DFT results

| Compound | Space group | System | lab value | Functional | Remark | Result |
|---|---|---|---|---|---|---|
| EuCa6 | R-3 | +2.4% biaxial strain in the (0001) plane, other dimensions held | - | HSE06 | doubtful: the average over energy may be far from the value at the Fermi level itself, and can even change the other way | density of states within about 0.2 eV of the Fermi level 1.002 states/eV per atom |
| ZrNbGe (zirconium niobium germanide) | P4/nmm | - | - | PBEsol | - | energy of formation -0.75 eV/atom |
| ZrCo3Al2 | P4/mmm | - | - | r²SCAN | - | bulk modulus 180 GPa |
| weberite Na2NiCrF7 | - | (001)-plane biaxial strain: -1% | Na2NiCrF7 (Imma): a = 7.183, b = 10.224, c = 7.414 Å (powder, on the paper's own axes) | r²SCAN | - | lattice constant a 7.069 Å; lattice constant b 10.10 Å; lattice constant c 7.439 Å; density 3.624 g/cm³; mean distance to the nearest neighbour 1.988 Å; shortest distance from Cr to its first shell of neighbours 1.903 Å |
| MnAu5Sb | P4/mmm | - | - | OFR2 | - | density of states within about 0.2 eV of the Fermi level 0.411 states/eV per atom; spin polarisation near the Fermi level -15.30 %; largest spin moment on one atom 4.155 μB |
| Sr2NiO2Cl2 | I4/mmm | ferromagnetic (110) sheets with alternating magnetization | - | PBEsol | - | density 4.710 g/cm³; mean distance to the nearest neighbour 2.403 Å |
| paraguanajuatite (Bi2Se3) | - | ε_[1-100] = +1.5%, uniaxial | unstrained Bi2Se3 (tetradymite type, R-3m): band gap 0.28 eV | HSE06+D3 | - | calculated smallest direct gap 0.881 eV; energy relative to the unstrained cell 1.363 meV/atom; uniaxial stress, positive in tension 1.013 GPa |
| tetragonal BiOBr | - | - | - | r²SCAN+D3(BJ) | - | hole mass (harmonic mean over directions) 0.987 m_e |
| LaIrAs (lanthanum iridium arsenide) | I41md | ε_[100] = -1.5%, uniaxial | - | MACE-MPA-0 (machine-learned potential) | - | volume 22.2 Å³/atom |
| CoFe5 intermetallic | Amm2 | in the unit cell of CoNi5 | - | HSE03 | - | density of states within about 0.2 eV of the Fermi level 0.500 states/eV per atom; spin polarisation near the Fermi level -58.78 %; largest spin moment on one atom 2.978 μB |
| In3Al2B3P8 | P222 | - | - | r²SCAN | - | calculated band gap 0.75 eV |
| Y2C3N6 | C2/m | - | - | PET-OMat-S (machine-learned potential) | - | shear modulus (Hill average) 45.33 GPa; Young's modulus (Hill average) 117.9 GPa; Poisson's ratio (Hill average) 0.300; longitudinal speed of sound in a polycrystal 6.772 km/s; transverse speed of sound in a polycrystal 3.618 km/s; elastic Debye temperature 511.9 K |
| Cd7Se6Te | R3m | - | - | SCAN+rVV10 | - | calculated smallest direct gap 0.240 eV |
| ZrNi7 intermetallic | P-6m2 | - | - | PBEsol+SOC | - | calculated band gap 0.00 eV |
| MoB | I41/amd | - | volume 10.23 Å³/atom (diffraction) | PBEsol | - | volume 10.2 Å³/atom |
| Lu5BiSe4 (lutetium bismuth selenide) | Immm | - | - | r²SCAN | - | bulk modulus 83 GPa |